DFT results

| crystal | symmetry | system | theory | remark | result | experimental value |
|---|---|---|---|---|---|---|
| monoclinic In₄GaBAs₆ | Cm | - | DFT (LDA) | doubtful: it includes the strain energy of another functional's geometry | formation energy per atom 0.0 eV atom⁻¹ | - |
| triclinic MgRbAsBrCl₅ | P1 | - | DFT-r2SCAN | - | highest Γ-point phonon frequency of the simulation cell 311.7 cm-1; mixing enthalpy with respect to P312 RbMgAsCl₆ and P312 RbMgAsBr₆ -1.076 meV/atom | - |
| Zr5TiO6 | P-6 | - | DFT-PBEsol | - | N(E) within ~0.4 eV of EF 0.158 states/eV per atom; shear modulus (VRH average) 122.9 GPa; Hill-averaged Young's modulus 309.6 GPa; highest Γ-point phonon frequency of the simulation cell 554.5 cm-1; mixing enthalpy with respect to P6̄2m TiO and P6̄2m ZrO 21.46 meV/atom; ν (Hill average) 0.260 | - |
| orthorhombic CuMo | Amm2 | - | DFT-r2SCAN | - | mass density 9.629 g cm⁻³; mean NN distance 2.576 Å; lattice parameter along the a axis 3.926 Å; cell parameter along the b axis 7.622 Å; c 7.352 Å; ⟨dNN⟩ (Cu site, 12-fold coordination) 2.694 Å | - |
| orthorhombic Ag₂GeSiTe₄ | Fmm2 | - | revTPSS | doubtful: it includes the strain energy of another functional's geometry | formation energy per atom 0.0 eV atom⁻¹ | - |
| orthorhombic BiSr₂Sb₂ | Immm | - | DFT-r2SCAN | - | average volume per atom 34 Å3/atom | - |
| trigonal Mg₇CdS₅Se₃ | P3m1 | - | DFT-r2SCAN | - | static εr 7 | - |
| orthorhombic AgTi | Pmma | +2.4% biaxial strain parallel to (010) | HSE03 | - | net magnetization 0.8 μ_B/atom | - |
| monoclinic AlGa₂Sb₃ | Cm | - | DFT-HSE06 | - | calculated E_gap 0.9 eV | - |
| rhombohedral SnZnF₆ | R3̄ | - | DFT-r2SCAN | - | formation energy per atom -2.3 eV atom⁻¹ | - |
| orthorhombic CdSr₂P₂ | Cmc2₁ | - | DFT-PBEsol | - | calculated minimum vertical band gap 0.924 eV | - |
| cubic BN | - | +3.6% [111] uniaxial strain, lateral dimensions fixed | DFT-HSE06 | - | calculated E_gap 5.7 eV | unstrained BN (zincblende, F-43m): band gap 6.4 eV (300 K, indirect) |
| monoclinic Cu₂MgSiSTe₃ | Cm | - | DFT-PBEsol | - | me* 0.15 m0 | - |
| BeZn2SeTe2 | P63mc | - | DFT-PBEsol | - | bulk modulus K 57 GPa | - |
| tetradymite-type Bi2Te2Se | R-3m | -3% uniaxial strain along [1-100] | HSE06+D3(BJ) | - | average volume per atom 30 Å3/atom | - |
| tetragonal GaInLi₂Ag₄ | P4/mmm | - | DFT-HSE06 | without LO-TO splitting | highest optical phonon frequency at Γ 331 cm-1 | - |
| monoclinic SnPbSTe | P2₁/m | - | DFT-HSE06 | - | average distance between S and its 6 nearest neighbours 3.008 Å | - |
| triclinic GaAlIn₂Se₄ | P1 | +1.6% biaxial strain parallel to (001) | sX-LDA | - | calculated E_gap 0.7 eV | - |
| Be2Zn3Se4Te | R3m | -2% biaxial strain in the (11-20) plane | DFT-PBEsol | - | wavenumber of the lowest-lying optical phonon at the Brillouin zone centre (negative if imaginary) 38.38 cm-1 | - |
| hexagonal Al₂BaO₄ | P6₃22 | +0.75% [11̄00] uniaxial strain | r2SCAN+rVV10 | - | strain energy Es 0.287 meV/atom; σ (uniaxial, tension positive) 0.833 GPa | - |
| Y2SiTe | I41/amd | - | DFT-r2SCAN | - | formation energy per atom -1.3 eV atom⁻¹ | - |
| orthorhombic Cs₂H₂FCl₃ | Fmm2 | +2.4% [100] uniaxial strain, lateral dimensions fixed | AM05 | - | calculated minimum vertical band gap 4.949 eV | - |
| monoclinic GaCdCuS₃ | Cm | - | DFT-PBEsol | - | calculated E_gap 0.2 eV | - |
| orthorhombic AgCo₂Zr₂ | Immm | lattice fixed to that of Zr₂Co₂Cu | AM05 | - | N(E) within ~0.2 eV of EF 0.872 states/eV per atom | - |
| monoclinic GaCaH₅ | P2₁ | +3% (001) biaxial strain, out-of-plane dimension fixed | DFT-HSE06 | - | calculated E_gap 3.4 eV | - |
| zinc blende CdSe | - | -1.5% [110] uniaxial strain | N12 | - | average volume per atom 28 Å3/atom | unstrained CdSe (P63mc): volume 28.05 Å³/atom (diffraction) |
| monoclinic GaIn₅AsPSb₄ | Cm | -0.5% [100] uniaxial strain | DFT (LDA) | - | calculated E_gap 0.0 eV | - |
| rhombohedral Mg₂SeTe | R3̄m | - | DFT-PBEsol | - | harmonic mean of the directional hole effective masses 0.297 m0; shear modulus (VRH average) 37.43 GPa; Hill-averaged Young's modulus 92.15 GPa; C11 106.2 GPa; C12 31.93 GPa | - |
| cubic InScLuMg | F4̄3m | - | PET-OMAD-S (machine-learned potential) | - | average volume per atom 23 Å3/atom | - |
| Si2CGe | P63mc | -2.25% biaxial strain in the (0001) plane, other dimensions held | DFT-HSE06 | - | calculated E_gap 0.0 eV | - |
| tetragonal NbV₄Ge₄ | I4/m | - | r2SCAN+SOC | - | formation energy per atom 0.1 eV atom⁻¹ | - |
| Ba3Al2MoO9 | P-3m1 | at 2 GPa | DFT-HSE06 | - | relative volume change -1.282 % | - |